Computed values

With DFT-LDA, we obtain for a V_{Te}⁰ center (next to 2 Co and 1 Pd) in CoPdTe4 (P2/m) (biaxially strained by -1.6% in (001) (hexagonal {10-10}), supercell of 24 atoms, referenced to the elemental phases) an E_f of 1.97 eV. With DFT (PBEsol), we obtain for Cs3SF (Pm-3m) a cell volume per atom of 34.4 A^3/atom. Calculations on CuTe2Cl (P2_1/c) with PBE+D3(BJ) yield a unit cell dimension a of 8.202 Å, a b-axis length of 4.794 Å, a lattice constant c of 11.98 Å, a density ρ of 5.659 g cm⁻³, a nearest-neighbor distance averaged over all atoms of 2.440 Å and a conventional unit-cell parameter β of 118.1 °. Measurements on CuTe2Cl (P21/c) find a = 8.207, b = 4.935, c = 15.279 Å (X-ray diffraction, on the paper's own axes). Calculations on the (010) surface of IrNiSi2 (Pmc2_1) (12.0 Å thin film) with r2SCAN meta-GGA yield a vacuum work function of 4.67 eV. Calculations on LaSi2NbO8 (I-4m2) with DFT (PBEsol) yield a calculated band-gap energy of 2.28 eV. Calculations on the (111) surface of Ag (silver) (12.0 Å thin film) with RPBE+D3 yield a vacuum work function of 4.28 eV. Experimentally, it has a work function of 4.72 eV (fcc, (111) face, photoelectric measurement). Calculations on VMoNi4 (C2/m) with DFT (PBE) yield a density of electronic states g(E) within roughly 0.4 eV on either side of the Fermi level of 0.811 states/eV per atom. With DFT-LDA, we obtain for a neutral Nb vacancy in TaNbN2 (Imm2) (32-atom cell) an average outward displacement of the defect's nearest neighbors of 0.098 Å and a maximum host-atom displacement Δr_max of 0.137 Å.